DFT results

formula & space group & expt. & functional & remark & result \\
\hline
KTi₂F₇ (potassium titanium fluoride) & Amm2, #38 & - & r2SCAN+U & - & largest atomic moment 0.74 μB; magnetisation 0.00 T; lead of parallel spins over the best other order -6.4 meV per magnetic atom \\
KNiAlF6 & Imma & - & r2SCAN+rVV10 & - & largest atomic moment 1.72 μB; magnetisation 0.00 T; lead of parallel spins over the best other order -4 meV per magnetic atom \\
Mn₂RuSi (manganese ruthenium silicide) & F4̄3m, #216 & - & r2SCAN & - & largest atomic moment 3.38 μB; magnetisation 0.00 T; size of the spin polarisation at Fermi level 0.0 %; lead of parallel spins over the best other order -168 meV per magnetic atom \\
YCo₂B₆ (yttrium cobalt boride) & Cmmm, #65 & - & r2SCAN & - & largest atomic moment 0.47 μB; magnetisation 0.14 T; size of the spin polarisation at Fermi level 19 %; lead of parallel spins over the best other order 1 meV per magnetic atom \\
NpO₂F₂ (neptunyl fluoride) & R3̄m, #166 & - & r2SCAN+rVV10 & - & largest atomic moment 0.75 μB; magnetisation 0.00 T; lead of parallel spins over the best other order -1 meV per magnetic atom \\
Ca₄VO₅ (calcium vanadium oxide) & C2/m, #12 & - & r2SCAN+U & - & largest atomic moment 2.28 μB; magnetisation 0.00 T; lead of parallel spins over the best other order -52 meV per magnetic atom \\
Ni5V2O8F4 & P-1 & - & r2SCAN+rVV10 & - & largest atomic moment 1.65 μB; magnetisation 0.00 T; lead of parallel spins over the best other order -5 meV per magnetic atom \\
Sm₂CoCrO₆ (samarium cobalt chromium oxide) & P2₁/m, #11 & - & r2SCAN & 4f moments left out & largest atomic moment 2.31 μB; magnetisation 0.00 T; lead of parallel spins over the best other order -21 meV per magnetic atom \\
Sr₂MnNbO₆ (strontium manganese niobium oxide) & I4/mmm, #139 & - & r2SCAN & - & largest atomic moment 3.19 μB; magnetisation 0.00 T; lead of parallel spins over the best other order -18.1 meV per magnetic atom \\
Lu₄IrBi₂ intermetallic & I4/mcm, #140 & - & r2SCAN & the magnetic order is undecided & largest atomic moment 0.06 μB; magnetisation 0.04 T; size of the spin polarisation at Fermi level 27 %; lead of parallel spins over the best other order 2 meV per magnetic atom \\
RbReN3Cl5 & Immm & - & r2SCAN+rVV10 & - & largest atomic moment 1.00 μB; magnetisation 0.00 T; lead of parallel spins over the best other order -137 meV per magnetic atom \\
PbMnO₂ (lead manganese oxide) & Pnma, #62 & - & r2SCAN+U & - & largest atomic moment 3.95 μB; magnetisation 0.00 T; lead of parallel spins over the best other order -63 meV per magnetic atom \\
MnB₂O₄ & C2/c, #15 & - & r2SCAN+U & - & largest atomic moment 4.25 μB; magnetisation 0.00 T; lead of parallel spins over the best other order -25.5 meV per magnetic atom \\
NaFePt₂O₆ (sodium iron platinum oxide) & P2₁/m, #11 & - & r2SCAN+U & - & largest atomic moment 3.93 μB; magnetisation 0.00 T; lead of parallel spins over the best other order -34 meV per magnetic atom \\
EuH₂ (europium(II) hydride) & Pnma, #62 & - & r2SCAN+rVV10 & - & largest atomic moment 6.58 μB; magnetisation 2.08 T; lead of parallel spins over the best other order 16 meV per magnetic atom \\
K₂NaMoF₆ (potassium sodium molybdenum fluoride) & Fm3̄m, #225 & - & r2SCAN+U & the magnetic order is undecided & largest atomic moment 1.72 μB; magnetisation 0.23 T; lead of parallel spins over the best other order 0.0 meV per magnetic atom \\
GdY₂As₂ (gadolinium yttrium arsenide) & R3̄m, #166 & - & r2SCAN & - & largest atomic moment 7.07 μB; magnetisation 0.00 T; size of the spin polarisation at Fermi level 0.0 %; lead of parallel spins over the best other order -43 meV per magnetic atom \\
BaMnSi₂O₆ & Fdd2, #43 & - & r2SCAN+U & - & largest atomic moment 3.98 μB; magnetisation 0.00 T; lead of parallel spins over the best other order -1 meV per magnetic atom \\
Rb₆Cr₅S₈ (rubidium chromium sulfide) & I4mm, #107 & - & r2SCAN & the magnetic order is undecided & largest atomic moment 3.13 μB; magnetisation 0.09 T \\
RuNbO₄ (ruthenium niobium oxide) & Pc, #7 & - & r2SCAN & - & largest atomic moment 1.37 μB; magnetisation 0.00 T; lead of parallel spins over the best other order -155.7 meV per magnetic atom \\
Ni2Ga2S5 & P-3m1 & - & r2SCAN+rVV10 & - & largest atomic moment 1.32 μB; magnetisation 0.00 T; lead of parallel spins over the best other order -192 meV per magnetic atom \\
CoPd2 & Immm & - & PBE & - & largest atomic moment 2.11 μB; magnetisation 0.74 T; size of the spin polarisation at Fermi level 71 %; lead of parallel spins over the best other order 118 meV per magnetic atom \\
MgNi₃GeSe₂ & R3̄m, #166 & - & r2SCAN & the magnetic order is undecided & largest atomic moment 0.21 μB; magnetisation 0.06 T; size of the spin polarisation at Fermi level 45 %; lead of parallel spins over the best other order 4 meV per magnetic atom \\
Li5Ti3O8 & F222 & - & r2SCAN+U & - & largest atomic moment 0.52 μB; lead of parallel spins over the best other order -7 meV per magnetic atom \\
Mn₄FeIr₅ intermetallic & P4/m, #83 & - & r2SCAN & - & largest atomic moment 3.44 μB; magnetisation 0.00 T; size of the spin polarisation at Fermi level 0.0 %; lead of parallel spins over the best other order -131 meV per magnetic atom \\
half-Heusler TiPdSb & - & - & r2SCAN & the magnetic order is undecided & largest atomic moment 0.89 μB; magnetisation 0.00 T; size of the spin polarisation at Fermi level 0.0 %; lead of parallel spins over the best other order 0.0 meV per magnetic atom \\
NaMnO₂ (sodium manganese dioxide) & Pnma, #62 & NaMnO2 (C2/m): ordered moment 2.92 μB (for Mn, neutron powder diffraction) & r2SCAN+U+rVV10 & - & largest atomic moment 3.29 μB; magnetisation 0.00 T; lead of parallel spins over the best other order -46.5 meV per magnetic atom \\
Rb₉Cr₂P₄H₅ & C2/m, #12 & - & r2SCAN+rVV10 & - & largest atomic moment 2.71 μB; magnetisation 0.00 T; size of the spin polarisation at Fermi level 0.0 %; lead of parallel spins over the best other order -71 meV per magnetic atom \\
Ca₂FeZrO₆ (calcium iron zirconium oxide) & P2₁/c, #14 & - & r2SCAN+U & - & largest atomic moment 3.39 μB; magnetisation 0.00 T; size of the spin polarisation at Fermi level 0.0 %; lead of parallel spins over the best other order -5.6 meV per magnetic atom \\
BaEu2TiO5 & Immm & - & r2SCAN & - & largest atomic moment 6.54 μB; magnetisation 1.23 T; size of the spin polarisation at Fermi level 100 %; lead of parallel spins over the best other order 11 meV per magnetic atom \\
Na₃Fe₂PdO₆ (sodium iron palladium oxide) & C2/m, #12 & - & r2SCAN+U & - & largest atomic moment 3.98 μB; magnetisation 0.00 T; lead of parallel spins over the best other order -13 meV per magnetic atom \\
GdRhPd₅Bi intermetallic & P4/mmm, #123 & - & r2SCAN & - & largest atomic moment 7.01 μB; magnetisation 0.00 T; size of the spin polarisation at Fermi level 0.0 %; lead of parallel spins over the best other order -1 meV per magnetic atom \\